Re3Se4Br (P21/c): theory against experiment

Volume. Measurements give 24.55 Å³/atom (diffraction). Calculations give 26.32 Å³/atom with r2SCAN and 24.85 Å³/atom with r2SCAN+rVV10.